First-principles data

crystal	symmetry	measured	functional	remark	result
LiBa3NbO6	R-3c	-	r2SCAN	-	electrons per atom (filled shells, Ba 5p) 5.9; band centre from the valence band top (filled shells, Ba 5p) -10.52 eV; electrons per atom (filled shells, Nb 4d) 2.6; band centre from the valence band top (filled shells, Nb 4d) -2.90 eV; electrons per atom (filled shells, O 2p) 5.2; band centre from the valence band top (filled shells, O 2p) -1.38 eV
AlTi	#51	-	r2SCAN	metallic, and in good metals electrons carry most of the heat	electronic thermal conductivity by Wiedemann Franz at 300 K 25 W/(m K); bulk over shear modulus 2.42; longitudinal sound speed 6.82 km/s; transverse sound speed 3.52 km/s; mean sound speed 3.94 km/s; Debye temperature 464 K; minimum lattice thermal conductivity 1.2 W/(m K)
Tl2TeS3	Pnma	smallest direct gap 1.61 eV (UV/Vis/NIR absorption)	HSE06	-	computed band gap 1.71 eV
PuCdK2S4	#10	-	r2SCAN+rVV10	-	other spins edge below the valence band top 0.38 eV; other spins edge above the conduction band bottom 1.32 eV